Calculated properties

[PBEsol] tetragonal strontium tin oxide (I4/mcm, No. 140), (100)-plane biaxial strain: +1.5%: mean atomic volume = 13.5 Å³/atom; vs experimental value: unstrained SrSnO3 (Pnma): volume = 13.07 Å³/atom (diffraction)
[PBEsol] rhombohedral HgZnTe2 (R3m, No. 160), (11-20)-plane biaxial strain: +1%: mean atomic volume = 31.6 Å³/atom
[PBE] monoclinic W2GeSi3 (Cm, No. 8), (001)-plane biaxial strain: -2.4%: mean atomic volume = 13.6 Å³/atom
[PBE] tetragonal HoCoCd2Ga3 (P-4m2, No. 115), (001)-plane biaxial strain: +1.5%: mean atomic volume = 19.8 Å³/atom
[PBE] hexagonal Cd4Ca4As3PCl4 (P-6m2, No. 187), (0001)-plane biaxial strain: -0.5%: mean atomic volume = 28.6 Å³/atom
[GFN1-xTB (tight binding)] orthorhombic Ga2Al2AsP3 (Fmm2, No. 42), +2% [010] uniaxial strain: mean atomic volume = 22.2 Å³/atom
[PBE] tetragonal K2TaNbO6 (P4mm, No. 99): mean atomic volume = 13.2 Å³/atom
[PBEsol] tetragonal Mg3ZnO4 (P4/mmm, No. 123): mean atomic volume = 9.5 Å³/atom